wurtzite Al0.67Sc0.33N with Lu on 4.17% of the cation sites, stress-free, one quasi-random Al30Sc16Lu2N48 cell / r²SCAN+rVV10 (remark: not checked against measurements) / lattice constant a: 3.291 angstrom / unit-cell parameter c: 4.995 angstrom
wurtzite Al0.75Sc0.25N containing 2.08 at.% lanthanum relative to total cations, stress-free, one quasi-random Al35Sc12LaN48 cell / DFT-HSE06 (remark: not checked against measurements) / lattice constant a: 3.236 angstrom / unit-cell parameter c: 5.030 angstrom
anatase TiO2 co-doped with 1 Nd and 1 Ta on Ti sites per 8 formula units, lowest arrangement found, stress-free, space group P1, the ideal anatase cell's axes a ≤ b / r²SCAN+rVV10 (remark: not checked against measurements) / a: 3.768 angstrom / lattice parameter b: 3.810 angstrom / c-axis length: 10.397 angstrom / formula unit volume V_fu: 37.30 Å³ / largest cell-angle deviation Δθ_max from 90°: 1.4 °
CrB-type tantalum monoboride, axes c < a < b / DFT-PBEsol / a: 3.264 angstrom / lattice parameter b: 8.647 angstrom / c-axis length: 3.144 angstrom; vs experimental value: a = 3.276, b = 8.669, c = 3.157 Å (diffraction, on the paper's own axes)
wz-AlN:In,Gd with 12.5% In and 12.5% Gd as percentages of all cation sites, stress-free, one quasi-random Al36In6Gd6N48 cell / DFT-HSE06 (remark: not checked against measurements) / lattice constant a: 3.249 angstrom / unit-cell parameter c: 5.162 angstrom
zb-GaN:Ca,Ti with Ca on 8.33% and Ti on 8.33% of cation sites, stress-free, one quasi-random Ga40Ca4Ti4N48 cell / r²SCAN+rVV10 (remark: not checked against measurements) / lattice constant a: 4.557 angstrom
polar orthorhombic (Pca21) HfO2 with Al on 3.12% of the cation sites, Sc on 3.12% of the cation sites and compensating vacancies on 1.56% of the O sites, stress-free, one quasi-random Hf30AlScO63 cell / DFT-PBEsol (remark: not checked against measurements) / lattice constant a: 5.224 angstrom / lattice constant b: 5.012 angstrom / unit-cell parameter c: 5.032 angstrom
polar Pca2₁ Hf0.5Zr0.5O2 containing Ga on 12.5% of cation sites together with compensating O-site vacancies on 3.12% of O sites, (001) film at -2% biaxial strain, one quasi-random Hf14Zr14Ga4O62 cell / DFT-r2SCAN (remark: not checked against measurements) / lattice constant a: 5.166 angstrom / lattice constant b: 4.926 angstrom / unit-cell parameter c: 5.137 angstrom
wurtzite GaN containing 58.3 at.% scandium relative to total cations, stress-free, one quasi-random Sc28Ga20N48 cell / DFT-PBEsol / lattice constant a: 3.471 angstrom / unit-cell parameter c: 4.817 angstrom
wurtzite AlN containing 41.7 at.% indium relative to total cations, stress-free, one quasi-random Al28In20N48 cell / r²SCAN+rVV10 (remark: not checked against measurements) / lattice constant a: 3.277 angstrom / unit-cell parameter c: 5.288 angstrom
layered hexagonal (held flat) AlN with Ca on 4.17% of the cation sites and O on 4.17% of the anion sites, stress-free, one quasi-random Al46Ca2N46O2 cell / DFT-r2SCAN (remark: not checked against measurements) / lattice constant a: 3.312 angstrom / unit-cell parameter c: 4.199 angstrom
AlN, layered hexagonal, buckling suppressed by constraint, cation-site dopants Mg (12.5%) and Sn (12.5%), stress-free, one quasi-random Al36Mg6Sn6N48 cell / r²SCAN+rVV10 (remark: not checked against measurements) / lattice constant a: 3.366 angstrom / unit-cell parameter c: 4.289 angstrom
polar orthorhombic (Pca21) Hf0.5Zr0.5O2 with Ca on 6.25% of the cation sites and Nb on 12.5% of the cation sites, stress-free, one quasi-random Hf13Zr13Nb4Ca2O64 cell / DFT-PBEsol (remark: not checked against measurements) / lattice constant a: 5.247 angstrom / lattice constant b: 5.028 angstrom / unit-cell parameter c: 5.064 angstrom
ScGe2 (space group Cmcm) / DFT-PBEsol / a: 3.8584 angstrom / lattice parameter b: 14.6403 angstrom / c-axis length: 3.7769 angstrom
wurtzite GaN containing 33.3 at.% antimony relative to total cations, stress-free, one quasi-random Ga32Sb16N48 cell / DFT (LDA) (remark: not checked against measurements) / lattice constant a: 3.269 angstrom / unit-cell parameter c: 5.524 angstrom
perovskite-structured SrHfO3, (001) film at 0% biaxial strain, space group Pnma, pseudocubic axes a ≤ b / r²SCAN+rVV10 (remark: not checked against measurements) / a: 4.075 angstrom / lattice parameter b: 4.075 angstrom / c-axis length: 4.077 angstrom / formula unit volume V_fu: 67.71 Å³ / mean interoctahedral B–X–B bond angle: 157.5 ° / largest cell-angle deviation Δθ_max from 90°: 0.3 °
polar Pca2₁ HfO2 containing In on 6.25% of cation sites together with compensating O-site vacancies on 1.56% of O sites, (001) film at 0% biaxial strain, one quasi-random Hf30In2O63 cell / DFT-PBEsol (remark: not checked against measurements) / lattice constant a: 5.231 angstrom / lattice constant b: 5.028 angstrom / unit-cell parameter c: 5.061 angstrom
MoNTa (space group P4/nmm, no. 129) / DFT-PBEsol (remark: the lattice has imaginary phonons at 295 K in one or more functionals) / a: 3.0664 angstrom / c-axis length: 7.7472 angstrom; vs experimental value: a = 3.081, c = 7.8 Å (Z phase, filled θ-CuTi type)
planar-constrained hexagonal h-GaN doped with Ti on 18.8% of cation sites and charge-balanced by 6.25% cation vacancies, stress-free, one quasi-random Ga36Ti9N48 cell / DFT-r2SCAN (remark: not checked against measurements) / lattice constant a: 3.342 angstrom / unit-cell parameter c: 4.575 angstrom
wurtzite GaN with Gd on 8.33% of the cation sites, (0001) film at 0% biaxial strain, one quasi-random Ga44Gd4N48 cell / DFT-r2SCAN (remark: not checked against measurements) / lattice constant a: 3.242 angstrom / unit-cell parameter c: 5.231 angstrom
perovskite SrTiO3 with 1 Al for Ti and 1 Nb for Ti in 4 formula units, lowest arrangement found, stress-free, space group P4/m, pseudocubic axes a ≤ b ≤ c / DFT (LDA) (remark: not checked against measurements) / a: 3.831 angstrom / lattice parameter b: 3.831 angstrom / c-axis length: 3.884 angstrom / formula unit volume V_fu: 57.02 Å³ / mean interoctahedral B–X–B bond angle: 171.4 °
HfO2, polar orthorhombic Pca21 structure, O sublattice 3.12% vacant with no charge compensation, (111) film at 0% biaxial strain, Hf32O62 cell / DFT-PBEsol (remark: not checked against measurements) / lattice constant a: 5.226 angstrom / lattice constant b: 5.015 angstrom / unit-cell parameter c: 5.022 angstrom
wz-AlN:Mg,Zr with 12.5% Mg and 12.5% Zr as percentages of all cation sites, stress-free, one quasi-random Al36Mg6Zr6N48 cell / DFT-HSE06 (remark: not checked against measurements) / lattice constant a: 3.216 angstrom / unit-cell parameter c: 4.995 angstrom
wz-GaN:Sr,Si with 8.33% Sr and 8.33% Si as percentages of all cation sites, stress-free, one quasi-random Ga40Sr4Si4N48 cell / DFT-HSE06 (remark: not checked against measurements) / lattice constant a: 3.223 angstrom / unit-cell parameter c: 5.247 angstrom
rock salt GaN with Mg on 4.17% of the cation sites and Ti on 4.17% of the cation sites, stress-free, one quasi-random Ga44Mg2Ti2N48 cell / DFT-r2SCAN (remark: not checked against measurements) / lattice constant a: 4.226 angstrom
layered hexagonal (held flat) Zn0.67Mg0.33O with uncompensated vacancies on 6.25% of the O sites, stress-free, one quasi-random Zn32Mg16O45 cell / DFT (LDA) (remark: not checked against measurements) / lattice constant a: 3.365 angstrom / unit-cell parameter c: 4.318 angstrom
SrTl (space group Pm-3m, no. 221) / DFT-r2SCAN / a: 4.065 angstrom; vs experimental value: a = 4.032 Å (CsCl type (B2), X-ray diffraction)
zinc blende GaN with Mg on 16.7% of the cation sites and Hf on 16.7% of the cation sites, stress-free, one quasi-random Ga32Mg8Hf8N48 cell / r²SCAN+rVV10 (remark: not checked against measurements) / lattice constant a: 4.597 angstrom
zb-Al0.83Sc0.17N:In with In on 16.7% of cation sites, stress-free, one quasi-random Al32Sc8In8N48 cell / r²SCAN+rVV10 (remark: not checked against measurements) / lattice constant a: 4.547 angstrom
Al0.83Sc0.17N in the flat-layer P6_3/mmc-type hexagonal structure (planarity imposed), 4.17% of cation sites occupied by Y, stress-free, one quasi-random Al38Sc8Y2N48 cell / DFT (LDA) (remark: not checked against measurements) / lattice constant a: 3.369 angstrom / unit-cell parameter c: 4.226 angstrom
layered hexagonal (held flat) GaN with B on 16.7% of the cation sites, clamped to the wurtzite phase's (0001) plane at -1% biaxial strain, one quasi-random Ga40B8N48 cell / DFT (LDA) (remark: not checked against measurements) / lattice constant a: 3.018 angstrom / unit-cell parameter c: 5.421 angstrom
polar orthorhombic (Pca21) HfO2 with Ti on 6.25% of the cation sites, (001) film at +1% biaxial strain, one quasi-random Hf30Ti2O64 cell / r²SCAN+rVV10 (remark: not checked against measurements) / lattice constant a: 5.274 angstrom / lattice constant b: 5.048 angstrom / unit-cell parameter c: 5.005 angstrom